{"compound": "Pb₈Bi₉Te₉ (lead bismuth telluride)", "space_group": "Imm2, no. 44", "method": "r²SCAN+rVV10", "V/N [Å³ per atom]": 34.4}
{"compound": "K₃Sc₃Po₂Se₄", "space_group": "C2/m, no. 12", "method": "r2SCAN meta-GGA", "V/N [Å³ per atom]": 28.9}
{"compound": "Li₃Tc₂O₈F", "space_group": "Pnma, no. 62", "method": "r²SCAN+rVV10", "V/N [Å³ per atom]": 13.0}
{"compound": "PtBi (platinum monobismuthide)", "space_group": "Pmma, no. 51", "method": "optB86b-vdW", "V/N [Å³ per atom]": 23.0, "expt.": "PtBi (P63/mmc): volume = 22.13 Å³/atom (diffraction)"}
{"compound": "Zr₆GeSb", "space_group": "P4̄, no. 81", "method": "r2SCAN meta-GGA", "V/N [Å³ per atom]": 22.2}
{"compound": "Cu₅O₅N", "space_group": "P1̄, no. 2", "method": "r²SCAN+U+rVV10", "V/N [Å³ per atom]": 11.1}
{"compound": "Hf₂Zr₃Ge₅ (hafnium zirconium germanide)", "space_group": "Pnma, no. 62", "method": "r2SCAN meta-GGA", "V/N [Å³ per atom]": 18.5}
{"compound": "Cs₃GdF₆ (cesium gadolinium fluoride)", "space_group": "Ia3̄, no. 206", "method": "r²SCAN+rVV10", "V/N [Å³ per atom]": 25.6}
{"compound": "Li₂La₈Si₆O₂₄(O₂)", "space_group": "P3, no. 143", "method": "r2SCAN meta-GGA", "V/N [Å³ per atom]": 13.7}
{"compound": "ThRh₂As (thorium rhodium arsenide)", "space_group": "P2₁/c, no. 14", "method": "r²SCAN+rVV10", "V/N [Å³ per atom]": 18.9}
{"compound": "La₄IrCu₂Si₃HCl", "space_group": "R3m, no. 160", "method": "DFT (PBEsol)", "V/N [Å³ per atom]": 20.0}
{"compound": "Li₃Al₃SbAsTe₂Br₂", "space_group": "Pmm2, no. 25", "method": "r²SCAN+rVV10", "V/N [Å³ per atom]": 26.6}
{"compound": "Sc₂TiN₃ (scandium titanium nitride)", "space_group": "P3̄m1, no. 164", "method": "r2SCAN meta-GGA", "V/N [Å³ per atom]": 10.6}
{"compound": "CaZnMoO₅ (calcium zinc molybdenum oxide)", "space_group": "C2/m, no. 12", "method": "r²SCANh", "V/N [Å³ per atom]": 16.8}
{"compound": "Cs₂Th₂O₅ (cesium thorium oxide)", "space_group": "C2/m, no. 12", "method": "r2SCAN meta-GGA", "V/N [Å³ per atom]": 22.0}
{"compound": "AgInHfS4", "space_group": "P2/m", "method": "r²SCAN+rVV10", "V/N [Å³ per atom]": 21.9}